InGaTe₂ (112̄0) (R3̄m), 4.2 Å film
functional: r2SCAN+SOC
remark: doubtful: it includes the strain energy of another functional's geometry
surface energy: 0.08 J/m²

GaAl₂PAs₂ (Cm)
functional: PET-OMAD-S (machine-learned potential)
shear modulus (Hill average): 37.79 GPa
Young's modulus (Hill average): 96.26 GPa
Poisson's ratio (Hill average): 0.274
Vickers hardness (empirical estimate): 5.706 GPa

C54-titanium disilicide
functional: GGA-PBEsol
volume: 13.8 Å³ per atom
experimental value: volume 14.14 Å³/atom (diffraction)

Na3LiF4 (Pm-3m)
functional: GGA-PBE
remark: doubtful: it includes the strain energy of another functional's geometry
energy of mixing from LiF and NaF in the Fm-3m structure: 51.13 meV/atom

TiSnS₃Se (P3m1), neutral Sn self-interstitial, 24-atom cell, from the pure elements
functional: PBE+D3(BJ)
remark: doubtful: the cells may differ in a second way, such as a distortion that only some of them made, so their differences needn't come from the stated change
formation energy: 0.04 eV

TaNb₂W₄Al (P4/mmm), neutral Ta antisite on the W site, 32-atom cell
functional: GGA-PBE
density of states within about 0.4 eV of the Fermi level: 0.867 states/eV per atom

gallium(III) arsenide (110), 4.1 Å film
functional: WC
remark: doubtful: it includes the strain energy of another functional's geometry
surface energy: 0.58 J/m²
experimental value: surface energy 0.86 J/m² (zinc-blende, (110) face)

hexagonal iron monotelluride, neutral Te-site vacancy, 32-atom cell, Te-rich
functional: GGA-PBE
formation energy: 2.10 eV

cubic perovskite ScRh₃B
functional: GGA-PBEsol
density of states within about 0.4 eV of the Fermi level: 0.538 states/eV per atom

NbTiO4 (Cmmm), (010) surface, 13.6 Å film
functional: r²SCAN
surface energy: 0.64 J/m²

Ba3SrF4I4, sheet
functional: PBE0@PBE
calculated band gap: 6.06 eV

Al6As5P (Cm), (010) surface, 12.1 Å film
functional: GGA-PBE
electron affinity: 4.31 eV

dinickel germanide (010) (Pnma), 7.7 Å film
functional: r²SCAN
work function: 4.86 eV

Ba₂ZrTiO₆ (Fm3̄m), substitutional Ta on the Zr site, 1 in 4
functional: GGA-PBE
remark: doubtful
substitution energy: 1.52 eV

beta-moly disilicide (0001), 11.0 Å film
functional: GGA-PBE
surface energy: 2.00 J/m²

MgCd₂ZnS₂O₂ (Amm2), neutral Cd-site vacancy, 32-atom cell, from the pure elements
functional: PET-OMat-S (machine-learned potential)
formation energy: 4.38 eV

Ga₆P₅As (100) (C2), 11.8 Å film
functional: HSE06@PBE
calculated smallest direct gap: 1.762 eV

ScVTe₁₀ (Amm2)
functional: PBE+D3(BJ)
volume: 30.7 Å³ per atom

InAl₂Sb₃ (112̄0) (P3m1), 9.0 Å film
functional: SCAN
remark: doubtful: it includes the strain energy of another functional's geometry
surface energy: 0.56 J/m²

Fe₂CoPd (110) (P4/mmm), 3.9 Å film
functional: GGA-PBE
density of states within about 0.2 eV of the Fermi level: 0.870 states/eV per atom
spin polarisation near the Fermi level: -62.85 %
largest spin moment on one atom: 2.954 μB

TaMo₂SnSe₃S₅ (P3m1)
functional: LDA
density of states within about 0.4 eV of the Fermi level: 0.328 states/eV per atom
energy of mixing from TaMo2SnS8 and TaMo2SnSe8 in the P-6m2 structure: 9.457 meV/atom

CoPdSi₂ (100) (P2₁), 9.2 Å film
functional: SevenNet-0 (machine-learned potential)
surface energy: 0.73 J/m²

BaCaZr₂O₆ (P4/mmm)
functional: rigid-ion Morse (force field)
volume: 14.4 Å³ per atom

AgAuS (100) (Cmcm), 4.5 Å film
functional: WC
remark: doubtful: it includes the strain energy of another functional's geometry
surface energy: 0.41 J/m²